First-principles data

Formula & Space group & measured & Functional & Computed smallest direct band-gap energy E$_{g}$,dir [eV] \\
\hline
NaPo$_{2}$Y & R$\bar{3}$m & - & HSE06 & 2.43 \\
S$_{2}$TeY$_{2}$ & Immm & - & HSE06 & 2.89 \\
BaK$_{2}$SnTe$_{4}$ & I$\bar{4}$2m & - & HSE06 & 1.56 \\
CaRbSb & P4/nmm & - & HSE06 & 2.39 \\
Bi$_{2}$MoO$_{6}$ & Aea2 & - & r²SCAN & 2.39 \\
AsO$_{3}$Tl & Pbcm & - & HSE06 & 3.78 \\
PbSnO3 & R-3 & PbSnO3 (Fd-3m): band gap = 2.8 eV (powder, UV-vis diffuse reflectance) & HSE06 & 4.23 \\
AlInS$_{3}$ & Pnma & - & HSE06 & 3.06 \\
Cu2ZnSiSe4 & Pnma & Cu2ZnSiSe4 (wurtz-stannite, Pmn21): smallest direct gap = 2.35 eV (300 K) & HSE06 & 1.71 \\
Pb4OF6 & P-43m & - & r²SCAN & 3.69 \\
TcAlGe & C2/c & - & r²SCAN & 0.85 \\
reidite (O$_{4}$SiZr) & - & - & HSE06 & 6.08 \\